Q: What does PBE give for AgInI4 (P2/m) (remark: doubtful: it includes the strain energy of another functional's geometry)?
A: The formation energy per atom is -0.5 eV per atom.

Q: What does PET-MAD-S 1.6 (machine-learned potential) give for In5PAs2Sb2 (R3m, no. 160)?
A: The elastic tensor component C44 is 20.74 GPa, the Poisson's ratio (Voigt–Reuss–Hill average) is 0.301, the empirically estimated Vickers hardness is 3.529 GPa, the longitudinal wave velocity of the polycrystalline aggregate is 3.878 km s⁻¹, the transverse elastic wave velocity in the polycrystal is 2.068 km s⁻¹ and the elastic Debye temperature θ_D is 220.5 K.

Task: estimate the BLYP result for Ta2Nb3VN6 (P3, no. 143).
Answer: formation energy per atom -1.3 eV per atom

Q: What does PBE give for neutral antisite Hf on the Ti sublattice in Hf3TiC4 (Cmmm, no. 65) (supercell size: 32 atoms)?
A: The average nearest-neighbor outward relaxation at the defect site is 0.039 Å and the displacement d_max of the most displaced host atom is 0.043 Å.

Task: estimate the PBEsol result for a (110)-oriented NiCuSi surface (F-43m, no. 216) (9.5 Å thin film).
Answer: WF 4.8 eV

Task: estimate the PBE+D3(BJ) result for an atomically thin sheet of BiSbS3 (R3m, no. 160) (1 monolayer).
Answer: formation energy per atom -0.3 eV per atom

Q: What does HSEsol give for YInAl2O6 (R32, no. 155)?
A: The computed band gap is 3.7 eV.

Q: What does PW91 give for HfZrN2 (C2/m, no. 12)?
A: The mean density of states in a window of roughly ±0.2 eV centred on E_F is 0.306 states/eV per atom.

Q: What does LDA give for an atomically thin sheet of Ge3SSeTe (P3m1, no. 156) (1 monolayer) (remark: doubtful)?
A: The WF is 5.7 eV.

Task: estimate the RPBE result for a (100)-oriented HfNi2Si2 surface (I4/mmm, no. 139) (3.8 Å thin film).
Answer: WF 4.3 eV

Measurements on bulk ZrNCl (R-3m) find a band gap of 2.5 eV.
Task: estimate the LDA result for a sheet of ZrNCl (R-3m) (1 layer).
Answer: computed band gap 1.9 eV

Task: estimate the PBEsol result for Si2GeSn (R3m).
Answer: V/N 24 Å³/atom

Task: estimate the PBEsol result for La2LuScO6 (P3m1) (remark: doubtful).
Answer: hole conductivity effective mass (directional harmonic mean) 2.392 m_e

In the lab, ZrO2 (tetragonal, P42/nmc) shows a mean surface energy of 0.9 J/m² (nanostructure, surface enthalpy, nanocrystalline samples, area from XRD crystallite size, oxide melt solution calorimetry).
Task: estimate the LDA result for a (100)-oriented t-ZrO2 surface (3.6 Å thin film).
Answer: surface formation energy 1.2 J/m2

Q: What does PBE give for a (110)-oriented Sc2CN surface (P4/mmm, no. 123) (11.5 Å thin film)?
A: The computed band gap is 0.0 eV.

Task: estimate the PBE result for TaAs (P-6m2).
Answer: mean density of states in a window of roughly ±0.4 eV centred on E_F 0.170 states/eV per atom

Q: What does PBEsol give for a Sb-for-Si substitution (10-fold site) in Ta5Si3 (Fmmm, no. 69) (1/12 substitution)?
A: The cell length a is 9.250 Å, the unit-cell edge length b is 9.258 Å, the c lattice constant is 11.85 Å, the mean dopant-site bond length (CN = 10) is 2.844 Å and the lattice volume change on a per-atom basis is 1.553 %.

Task: estimate the rSCAN result for an atomically thin sheet of NbMoSe4 (Pmma, no. 51) (2-layer-thick film).
Answer: mean density of states in a window of roughly ±0.2 eV centred on E_F 0.620 states/eV per atom

Q: What does r²SCAN give for the neutral Si vacancy (6-fold site) in GeSi5N8 (R-3m, no. 166) (supercell size: 28 atoms)?
A: The computed largest spacing between adjacent energy levels near the Fermi level is 0.531 eV and the computed E_LUMO − E_HOMO is 0.000 eV.

Task: estimate the PBEsol result for a (10-10) film of ZnO (about 8 Å thick, with Se for the outermost O).
Answer: nearest-neighbor distance averaged over all atoms 2.022 Å, thickness between the outermost atoms 8.364 Å and shortest interatomic distance between a substituted site and the remainder of the film 2.331 Å

Q: What does r²SCAN give for a (010)-oriented HfWO4 surface (Cmmm, no. 65) (10.4 Å thin film) (remark: doubtful: it includes the strain energy of another functional's geometry)?
A: The surface formation energy is 1.1 J/m2.

Q: What does PBE give for a Ti-for-Hf substitution (8-fold site) in Hf5GaSn3 (P63/mcm, no. 193) (1/20 substitution) (remark: doubtful: it includes the strain energy of another functional's geometry)?
A: The energy of substitution is 0.0 eV.

Q: What does PBEsol give for Cs3RbBr2I2 (R-3m, no. 166)?
A: The cell length a is 5.161 Å, the c lattice constant is 51.07 Å, the theoretical density is 3.797 g/cm^3, the nearest-neighbor distance averaged over all atoms is 3.629 Å and the minimum interatomic distance is 3.491 Å.

Q: What does PBEsol give for Zn2HfGeO6 (R3, no. 146)?
A: The hole conductivity effective mass (directional harmonic mean) is 3.441 m_e, the G_H is 94.95 GPa, the VRH Young's modulus is 247.9 GPa, the maximum zone-centre phonon frequency ω_max of the modelled cell is 750.9 1/cm, the enthalpy of mixing ΔH_mix from the R3c end members ZnHfO3 and ZnGeO3 is -7.609 meV per atom and the Poisson's ratio (Voigt–Reuss–Hill average) is 0.305.